Simulation summary

formula & symmetry & case & theory & remark & result & experiment \\
\hline
NiPtAl$_{2}$ & P4/mmm & under uniaxial strain of +1.6% in the [001] direction, other dimensions fixed & GAM & - & density of states within about 0.2 eV of the Fermi energy 0.414 states/eV per atom; average band velocity magnitude at E$_{F}$ 6.827 10⁵ m/s; strain energy per atom 1.878 meV atom⁻¹; uniaxial normal stress (compression negative) 2.922 GPa & - \\
MgInF$_{6}$ & Fm$\bar{3}$m & - & DFT (PBEsol) & - & density of states within about 0.2 eV of the Fermi energy 1.288 states/eV per atom; G$_{VRH}$ 22.02 GPa; polycrystalline Young's modulus (Hill) 59.65 GPa; C$_{11}$ 158.1 GPa; C$_{12}$ 23.46 GPa; C$_{44}$ 7.98 GPa & - \\
CaScLi$_{2}$Ga$_{2}$ & P$\bar{3}$m1 & at the lattice parameters of CaScCu$_{2}$Ga$_{2}$ & HISS & - & density of states within about 0.2 eV of the Fermi energy 0.400 states/eV per atom & - \\
Ta$_{6}$CN$_{2}$ & P312 & - & vdW-DF3-opt2 & - & density of states within about 0.2 eV of the Fermi energy 0.300 states/eV per atom & - \\
YPt$_{2}$In & Fm$\bar{3}$m & at the lattice parameters of ScPt$_{2}$In & LDA (VWN) & - & density of states within about 0.2 eV of the Fermi energy 0.419 states/eV per atom; average band velocity magnitude at E$_{F}$ 8.360 10⁵ m/s & - \\
B19 VPt & Pmma & - & WC & - & density of states within about 0.2 eV of the Fermi energy 0.949 states/eV per atom; average band velocity magnitude at E$_{F}$ 3.331 10⁵ m/s & - \\
zirconium ditelluride & R$\bar{3}$m & -1% biaxial strain parallel to (0001) & r2SCAN+rVV10 & - & density of states within about 0.2 eV of the Fermi energy 0.240 states/eV per atom; average band velocity magnitude at E$_{F}$ 4.643 10⁵ m/s; strain energy per atom 1.868 meV atom⁻¹; average in-plane stress (σ$_{xx}$ + σ$_{yy}$)/2 (tensile > 0) -0.845 GPa & - \\
α-zirconium & - & [11$\bar{2}$0]–[0001] shear strain: +1.5% & optB88-vdW & - & density of states within about 0.2 eV of the Fermi energy 1.139 states/eV per atom; average band velocity magnitude at E$_{F}$ 2.843 10⁵ m/s; ħω_p (directional average) 3.953 eV; direction-averaged resistivity scaling figure of merit (ρ$_{0λ}$) 13.86 10⁻¹⁶ Ω m² & - \\
TaPt & P4/nmm & - & HSE06 hybrid DFT & - & density of states within about 0.2 eV of the Fermi energy 0.322 states/eV per atom; average band velocity magnitude at E$_{F}$ 7.435 10⁵ m/s & - \\
NiCu$_{2}$Al & I4/mmm & - & r2SCAN+rVV10 & - & density of states within about 0.2 eV of the Fermi energy 0.400 states/eV per atom; average band velocity magnitude at E$_{F}$ 7.381 10⁵ m/s & - \\
HfZrPd2 & Pmmm & on the lattice of HfZrAu2 & SCAN+rVV10 & - & density of states within about 0.2 eV of the Fermi energy 0.976 states/eV per atom; average band velocity magnitude at E$_{F}$ 4.550 10⁵ m/s & - \\
TaAu & Pmmn & - & DFT (PBEsol) & - & density of states within about 0.2 eV of the Fermi energy 0.476 states/eV per atom; average band velocity magnitude at E$_{F}$ 4.306 10⁵ m/s; G$_{VRH}$ 79.73 GPa; polycrystalline Young's modulus (Hill) 213.2 GPa; Poisson's ratio ν$_{H}$ in the Hill approximation 0.337; longitudinal wave speed c$_{L}$ in a polycrystal 4.211 km/s & - \\
WPt$_{2}$Cu & P4/mmm & +1.5% biaxial strain parallel to (100) & HSE06 hybrid DFT & - & density of states within about 0.2 eV of the Fermi energy 0.305 states/eV per atom; average band velocity magnitude at E$_{F}$ 7.535 10⁵ m/s; strain energy per atom 9.413 meV atom⁻¹; average in-plane stress (σ$_{xx}$ + σ$_{yy}$)/2 (tensile > 0) 6.776 GPa & - \\
B2 MgTl & - & - & DFT (PBEsol) & - & density of states within about 0.2 eV of the Fermi energy 0.384 states/eV per atom; average band velocity magnitude at E$_{F}$ 13.17 10⁵ m/s; G$_{VRH}$ 5.25 GPa; polycrystalline Young's modulus (Hill) 15.09 GPa; C$_{11}$ 42.37 GPa; C$_{12}$ 38.20 GPa & - \\
fct iron platinum & - & at the lattice parameters of RuPt & WC & - & density of states within about 0.2 eV of the Fermi energy 0.666 states/eV per atom; average band velocity magnitude at E$_{F}$ 5.002 10⁵ m/s; spin polarisation near the Fermi level -40.37 %; largest local magnetic moment (spin contribution) 2.976 Bohr magnetons & FePt (P4/mmm): ordered moment = 2.8 μB (for Fe, by neutron diffraction, on a bulk sample) \\
IrNiCu & I4mm & - & PBEsol+SOC & - & density of states within about 0.2 eV of the Fermi energy 1.335 states/eV per atom & - \\
V$_{3}$HfCN$_{3}$ & I4mm & - & AM05 & - & density of states within about 0.2 eV of the Fermi energy 0.783 states/eV per atom & - \\
Sc$_{2}$AuAg & P4/mmm & - & r2SCAN meta-GGA & - & density of states within about 0.2 eV of the Fermi energy 0.668 states/eV per atom; average band velocity magnitude at E$_{F}$ 4.866 10⁵ m/s; ħω_p (directional average) 5.366 eV; intraband plasma energy for polarisation parallel to the basal plane 5.425 eV; bare c-axis plasma frequency ω$_{p}$,c 5.247 eV; direction-averaged resistivity scaling figure of merit (ρ$_{0λ}$) 10.10 10⁻¹⁶ Ω m² & - \\
Zr$_{2}$RuVN$_{4}$ & P3m1 & at the lattice parameters of Zr$_{2}$NbVN$_{4}$ & r2SCAN meta-GGA & - & density of states within about 0.2 eV of the Fermi energy 0.553 states/eV per atom & - \\
Mg$_{6}$GaSn & P4/mmm & - & rMS-RPBEl & - & density of states within about 0.2 eV of the Fermi energy 0.442 states/eV per atom & - \\
CaNiSiGe$_{2}$ & I4mm & at the lattice parameters of CaPtSiGe$_{2}$ & HSE06 hybrid DFT & - & density of states within about 0.2 eV of the Fermi energy 0.309 states/eV per atom & - \\
ordered Ta$_{0.75}$Nb$_{0.25}$N & Pmm2 & - & GAM & - & density of states within about 0.2 eV of the Fermi energy 0.038 states/eV per atom & - \\
Zr2GaP & R-3m & - & DFT-LDA & - & density of states within about 0.2 eV of the Fermi energy 0.332 states/eV per atom; average band velocity magnitude at E$_{F}$ 3.525 10⁵ m/s & - \\
Pt2Cu3Al3 & P-62m & on the lattice of Ni2Cu3Al3 & SCAN+rVV10 & - & density of states within about 0.2 eV of the Fermi energy 0.232 states/eV per atom & - \\
L12 ZrPt3 & Pm-3m & +1.5% biaxial strain in the (001) plane, other dimensions held & DFT-LDA & - & density of states within about 0.2 eV of the Fermi energy 0.160 states/eV per atom; average band velocity magnitude at E$_{F}$ 3.849 10⁵ m/s; strain energy per atom 11.75 meV atom⁻¹; average in-plane stress (σ$_{xx}$ + σ$_{yy}$)/2 (tensile > 0) 8.117 GPa & - \\
VFe$_{4}$Pd & F$\bar{4}$3m & - & rev-vdW-DF2 & doubtful & density of states within about 0.2 eV of the Fermi energy 0.931 states/eV per atom; spin polarisation near the Fermi level 1.15 %; largest local magnetic moment (spin contribution) 1.746 Bohr magnetons & - \\
IrAgCu$_{2}$Al$_{4}$ & P3m1 & - & r2SCAN meta-GGA & - & density of states within about 0.2 eV of the Fermi energy 0.220 states/eV per atom & - \\
MgHf$_{2}$Zr & P4mm & - & DFT (PBEsol) & - & density of states within about 0.2 eV of the Fermi energy 0.890 states/eV per atom; average band velocity magnitude at E$_{F}$ 2.975 10⁵ m/s; G$_{VRH}$ 40.78 GPa; polycrystalline Young's modulus (Hill) 104.5 GPa; C$_{11}$ 159.8 GPa; C$_{12}$ 33.02 GPa & - \\
Zr$_{3}$Sb & Pmmn & - & optB86b-vdW & - & density of states within about 0.2 eV of the Fermi energy 0.995 states/eV per atom & - \\
IrAg2In3 & P2/m & - & DFT (PBEsol) & - & density of states within about 0.2 eV of the Fermi energy 0.409 states/eV per atom; G$_{VRH}$ 24.23 GPa; polycrystalline Young's modulus (Hill) 67.57 GPa; Poisson's ratio ν$_{H}$ in the Hill approximation 0.394; longitudinal wave speed c$_{L}$ in a polycrystal 3.517 km/s; transverse wave speed c$_{T}$ in a polycrystalline solid 1.470 km/s & - \\
NbW$_{3}$Ti$_{2}$C$_{3}$ & P3m1 & - & revTPSS & - & density of states within about 0.2 eV of the Fermi energy 0.441 states/eV per atom & - \\
AgAl$_{4}$ & C2/m & at the lattice parameters of AgZn$_{4}$ & HSE06 hybrid DFT & - & density of states within about 0.2 eV of the Fermi energy 0.290 states/eV per atom & - \\